## CrOCl (Pmmn, #59)
r2SCAN+rVV10 results
bulk modulus K: 50 GPa
lab value: bulk modulus = 29 GPa (orthorhombic FeOCl-type layered ambient phase, single crystal, single-crystal x-ray diffraction in diamond anvil cell)

## PbBrF (P4/nmm, #129)
OFR2 results
ΔHf: -1.70 eV atom⁻¹

## WCl4 (C2/m)
optB86b-vdW results
μ_spin(W): 0.00 Bohr magnetons

## LiCaAlF6 (P-31c, #163)
r2SCAN0 results
isotropic shear modulus: 40.6 GPa
aggregate Young's modulus: 104 GPa
isotropic Poisson ratio ν: 0.276
C11: 129 GPa
C12: 47.4 GPa
C13: 56.4 GPa
lab value: Young's modulus = 110 GPa (single crystal)

## tetragonal scheelite BiVO4 (I41/a)
r2SCAN results
remark: of the electrons alone, at long wavelengths
index of refraction: 2.54
birefringence Δn: 0.201
lab value: BiVO4 (phase not stated): refractive index = 2.45 (single crystal, at 670 nm, mean refractive index)

## V6O13 (C2/m, #12)
LAK results
volume per atom: 11.7 Å³ per atom
lab value: volume = 11.49 Å³/atom (diffraction)

## CsMnBr3 (P63/mmc, #194)
SCAN results
μ_spin(Mn): 4.47 Bohr magnetons
lab value: ordered moment = 3.5 μB (CsNiCl3 type, for Mn, 4.5 K)

## GdC2 (I4/mmm, #139)
B3LYP results
volume per atom: 15.0 Å³ per atom

## BaGa2Si2O8 (C2/c)
PBE0 results
remark: of the electrons alone, at long wavelengths
index of refraction: 1.61
birefringence Δn: 0.0149

## cubic SrF2 (Fm-3m, #225)
revPBE+D3 results
high-frequency dielectric constant ε∞: 2.20
lab value: electronic permittivity = 2.07 (fluorite)

## YbP (Fm-3m, #225)
PBE0 results
magnetization M: 0.33 μB/atom

## LaPd2As2 (I4/mmm)
AM05 results
ΔHf: -0.95 eV atom⁻¹

## mullite-type Bi2Ga4O9
optB88-vdW results
C33: 199 GPa
C44: 60.7 GPa
C66: 69.1 GPa

## hcp Hf
HSEsol results
isotropic shear modulus: 72.7 GPa
aggregate Young's modulus: 180 GPa
isotropic Poisson ratio ν: 0.240
C11: 210 GPa
C12: 69.8 GPa
C13: 65.5 GPa
lab value: shear modulus = 56 GPa (hcp, polycrystal, 298 K), Young's modulus = 138 GPa (hexagonal, 298 K), Poisson's ratio = 0.26 (293 K), C11 = 181 GPa (hcp, single crystal), C12 = 77.2 GPa (α, hcp, single crystal, 298 K, adiabatic), C13 = 66 GPa (hcp, single crystal, 173 K, contains 4.1 mass% Zr)

## wurtzite GaN (P63mc)
optB86b-vdW results
unit-cell edge length a: 3.202 Å
cell length c: 5.221 Å
lab value: a = 3.18, c = 5.16 Å

## orthorhombic SiP (Cmc21, #36), structure relaxed with r2SCAN+rVV10
HSE06 with spin-orbit coupling results
calculated band gap: 1.86 eV
lab value: band gap = 1.71 eV

## rock-salt KBr (Fm-3m), on the r2SCAN+rVV10 structure
B3LYP results
calculated minimum vertical gap between the valence and conduction bands: 5.99 eV
lab value: band gap = 7.4 eV

## defect chalcopyrite ZnGa2S4 (I-4)
r2SCAN+D3 results
ΔHf: -0.90 eV atom⁻¹

## CsCl-type TmAu
PBEsol results
unit-cell edge length a: 3.495 Å
lab value: a = 3.516 Å (CsCl type, 298 K)

## CdSb-type ZnSb
r2SCAN results
calculated minimum vertical gap between the valence and conduction bands: 0.66 eV

## CeRu2Si2 (I4/mmm, #139)
vdW-DF-cx results
μ_spin(Ce): 0.00 Bohr magnetons

## TiBe12 (I4/mmm)
SCAN results
bulk modulus K: 127 GPa
lab value: bulk modulus = 123 GPa

## cubic SrTiO3 (Pm-3m)
PBE+D3 results
volume per atom: 11.9 Å³ per atom
lab value: volume = 11.91 Å³/atom (diffraction)

## beta-Ga2O3
HSE06+D3 results
remark: of the electrons alone, at long wavelengths
index of refraction: 1.89
birefringence Δn: 0.0356
lab value: refractive index = 1.93

## YCu2 (Imma, #74)
optB86b-vdW results
ΔHf: -0.29 eV atom⁻¹

## CsCuS6 (P-1)
BLYP results
remark: it relaxed far from the starting structure
volume per atom: 49.3 Å³ per atom
lab value: volume = 25.24 Å³/atom (diffraction)

## Ag6Mo10O33 (P-1, #2)
LDA results
remark: it relaxed far from the starting structure
calculated minimum vertical gap between the valence and conduction bands: 1.46 eV

## TiAu2 (I4/mmm, #139)
r2SCAN results
volume per atom: 16.9 Å³ per atom
lab value: volume = 16.74 Å³/atom (diffraction)

## half-Heusler HoNiSb
vdW-DF2 results
volume per atom: 23.0 Å³ per atom
lab value: volume = 20.74 Å³/atom (diffraction)

## YbCd6 (I23, #197)
BLYP results
ΔHf: -0.17 eV atom⁻¹

## Ba4Cu3Ge20 clathrate
rev-vdW-DF2 results
unit-cell edge length a: 10.722 Å
lab value: a = 10.676 Å (diffraction)

## 2H-SnS2
r2SCAN+rVV10 results
high-frequency dielectric constant ε∞: 6.74
lab value: electronic permittivity = 7.6 (in the basal plane)